Computed values

Calculations on a neutral Pt-site vacancy (site 2 of 4) in SnPt9Zr2 [P4/mmm] (relative to the pure elements, supercell of 24 atoms) with DFT (PBEsol) yield an E_form of 2.19 eV.

With DFT (PBEsol), we obtain for ZnScY2 [P4mm] (remark: without LO-TO splitting) a highest phonon wavenumber at q = 0 (without LO–TO splitting) of 183 cm^-1.

With hybrid DFT (HSE06), we obtain for a (010) slab of SnLa3Sb2 [Immm] (9.7 Å thick layer) an electronic DOS in a window of about ±0.2 eV centered on the Fermi energy of 0.469 states/eV per atom.

With vdW-DF3-opt1, we obtain for a (11-20) slab of NiRu3Mo2 [P3m1] (8.1 Å thick layer) an electronic DOS in a window of about ±0.2 eV centered on the Fermi energy of 1.197 states/eV per atom.

With hybrid DFT (HSE06), we obtain for spinel Ga2MnO4 (remark: not the ground state) a me* of 0.28 m_e.

Calculations on Pt-site Sn (site 3 of 3) in tetragonal AlPt3 [P4/mbm] (sublattice concentration 1/24) with LAK yield an electronic DOS in a window of about ±0.4 eV centered on the Fermi energy of 0.395 states/eV per atom.

With hybrid DFT (HSE06), we obtain for neutral antisite Al on the In sublattice (site 4 of 4) in ordered In0.625Al0.375As [P222] (32 atoms per supercell) a computed maximum gap around the Fermi energy of 1.272 eV and a computed highest occupied to lowest unoccupied eigenvalue gap of 1.272 eV.

Calculations on a (110) slab of L21 GaNi2V (4.0 Å thick layer) with hybrid DFT (HSE06) (remark: doubtful: it includes the strain energy of another functional's geometry) yield a specific surface energy of 1.97 J m⁻².

With MS-PBEl, we obtain for wurtzite CdO (remark: doubtful: it includes the strain energy of another functional's geometry) a formation energy per atom of -0.90 eV per atom. When CdO (fcc, Fm-3m) is measured, the formation enthalpy is -258.2 kJ/mol (298 K).

With hybrid DFT (HSE06), we obtain for Al2Ag2Co [R3m] a net magnetic moment μ of 0.38 Bohr magnetons per atom.

Calculations on a neutral Al-on-Ga antisite (site 1 of 2) in Ga3AlN4 [I-42m] (32-atom cell, from the pure elements) with DFT (PBEsol) yield an E_form of -1.74 eV.

Calculations on a (001) slab of lacunar spinel GaV4S8 [F-43m] (14.3 Å thick layer) with r²SCAN+rVV10 yield an E_vac − EF of 5.31 eV.

Calculations on SnRuCe [C2/m] with DFT (r2SCAN) yield a volume per atom of 22.9 Å³ per atom.

Calculations on the (110) surface of Pd4Te [P-421c] (15.2 Å film) with optB88-vdW yield an E_vac − EF of 4.76 eV.

With rVV10, we obtain for S-site Te (site 2 of 8) in Sn2VMoS8 [P3m1] (sublattice concentration 1/32) an a of 3.446 angstrom, a c of 24.48 angstrom, a ⟨d⟩ from the doped site to its 3 NNs of 3.102 angstrom and a ΔV/V (per-atom volumes) of 1.071 %.

Calculations on Se-site Sb in CrCsSe2 [R-3m] (sublattice concentration 1/14) with hybrid DFT (HSE06) (remark: doubtful: it includes the strain energy of another functional's geometry) yield a substitution energy E_sub of 2.49 eV.

With rev-vdW-DF2, we obtain for a neutral Cu vacancy (site 3 of 5) in AuCu5Sn5Bi [P1] (24-atom cell, from the pure elements) (remark: doubtful: it includes the strain energy of another functional's geometry) an E_form of 0.17 eV.

Calculations on Rh6MnTa [P4/mmm] with DFT (r2SCAN) yield a volume per atom of 14.2 Å³ per atom.

Calculations on As substituting for P (next to 6 Rh and 3 Ti) in TiRhP [P31m] (1 in 9) with r²SCAN+D3(BJ)-ATM yield a substitution energy E_sub of 0.89 eV.

With DFT (r2SCAN), we obtain for a (11-20) slab of ZnHg3Se2Te2 [R3m] (8.8 Å thick layer) a specific surface energy of 0.10 J m⁻².

Calculations on a neutral In-site vacancy in Sn2InSe4 [I-42d] (28 atoms per supercell) with DFT (PBEsol) yield an electronic DOS in a window of about ±0.4 eV centered on the Fermi energy of 0.364 states/eV per atom.

With PET-MAD-S 1.6 (machine-learned potential), we obtain for Zr-site Sb (next to 6 S) in Zr3S3Se2Te [P3m1] (sublattice concentration 1/12) (remark: doubtful: it includes the strain energy of another functional's geometry) a substitution energy E_sub of 4.88 eV.

With GLLB-SC, we obtain for ZrS3 [P2_1/m] a computed energy gap of 2.17 eV. Experimentally, it has an optical gap of 2.2 eV (ZrSe3 type, optical absorption).

Calculations on the (11-20) surface of TaWN [P3m1] (4.6 Å film) with vdW-DF (remark: doubtful: it includes the strain energy of another functional's geometry) yield a specific surface energy of 2.31 J m⁻².

Calculations on FrGaSSe [P-1] with DFT (PBEsol) yield a formation energy per atom of -0.99 eV per atom.

With DFT (PBEsol), we obtain for LaScZnIn [P42/mmc] an electronic DOS in a window of about ±0.4 eV centered on the Fermi energy of 0.910 states/eV per atom, a G_Hill of 16.62 GPa, a Young's modulus (Voigt–Reuss–Hill average) of 45.53 GPa, a second-order elastic constant C11 of 110.1 GPa, a second-order elastic constant C12 of 19.66 GPa and a second-order elastic constant C13 of 50.66 GPa.

Calculations on P substituting for C (next to 6 Zr) in HfZr3C4 [R-3m] (1 in 16) with DFT (r2SCAN) yield an electronic DOS in a window of about ±0.4 eV centered on the Fermi energy of 0.145 states/eV per atom.

Calculations on a (110) slab of In3Pd7 [C2/m] (7.8 Å thick layer) with MACE-MPA-0 (machine-learned potential) yield a specific surface energy of 1.32 J m⁻².

Calculations on a (10-11) slab of hexagonal La2O3 [P-3m1] (11.8 Å thick layer) with hybrid DFT (HSE06) yield a computed energy gap of 1.84 eV. When bulk La2O3 (P-3m1) is measured, the band gap is 5.4 eV (single crystal, optical absorption edge).

Calculations on RhLa4 [I4_1/amd] with rev-vdW-DF2 yield an electronic DOS in a window of about ±0.4 eV centered on the Fermi energy of 1.308 states/eV per atom.

Calculations on a (100) slab of Sn2Zn2Eu [P4/nmm] (6.8 Å thick layer) with HISS yield a net magnetic moment μ of 1.42 Bohr magnetons per atom.

With hybrid DFT (HSE06), we obtain for a neutral Ge-site vacancy (site 4 of 13) in ordered Sn0.1875Ge0.8125 [Cm] (48 atoms per supercell) an electronic DOS in a window of about ±0.4 eV centered on the Fermi energy of 0.123 states/eV per atom.